Calculated properties

We ran r²SCAN on the LaMnRhSi₂ (116) surface (I4̄m2) and found that its electron work function is 3.56 eV. When the YGa₂ (112̄0) surface (P6/mmm) is calculated with r²SCAN, the electron work function is 4.28 eV. We ran HSE on SrMg3Si4O12 (C2) and found that its calculated band-gap energy is 6.55 eV. When PdCrSbO₆ (P4₂nm) is calculated with r2SCAN+U, the net spin moment is 0.00 μB/atom. We ran r²SCAN on the Ta₄Fe₄Si₇ (310) surface (I4/mmm) and found that its surface energy is 2.40 J/m². We ran r²SCAN on the Sc₂Fe₃Al (213̄0) surface (P6₃/mmc) and found that its surface energy is 2.00 J/m². When α-zinc diphosphide (P4₃2₁2) is calculated with HSE, the calculated smallest valence-to-conduction band separation at the same k-point is 2.30 eV, the ρ is 3.53 g/cm^3 and the formation energy ΔE_cp relative to the most competing phases is -116 meV per atom. In experiments on it, the smallest direct gap is 2.46 eV (optical spectra) and the density is 3.51 g/cm³ (tetragonal). When Fe₃Co₄Ge₂ (P3̄m1) is calculated with r²SCAN, the formation enthalpy is -0.16 eV per atom. When BaMnSe3 (C2/c) is calculated with r2SCAN+rVV10, the incompressibility is 44 GPa. When pseudobrookite-type cobalt dititanate is calculated with r2SCAN+U, the net spin moment is 0.00 μB/atom. When the Cu₂CdSiTeS₃ (001) surface (Cm) is calculated with r²SCAN, the surface energy is 0.31 J/m². We ran HSE on HfZr₂N₄ (Cmcm) and found that its calculated band-gap energy is 0.75 eV. When Ba3Sb2P (P-62m) is calculated with r²SCAN, the ρ is 4.75 g/cm^3, the formation energy ΔE_cp relative to the most competing phases is 22 meV per atom and the cohesive energy of the solid is 3.66 eV per atom. When the Ti₃NbAl₂C₂ (101̄0) surface (P3m1) is calculated with r²SCAN, the surface energy is 2.11 J/m². When cubic boron monoarsenide is calculated with r2SCAN+rVV10, the mean atomic volume is 13.6 Å³/atom. Experimentally, it has a volume of 13.63 Å³/atom (diffraction). When PON9 (P21/c) is calculated with r²SCAN, the ε_∞ (r2SCAN) is 2.55.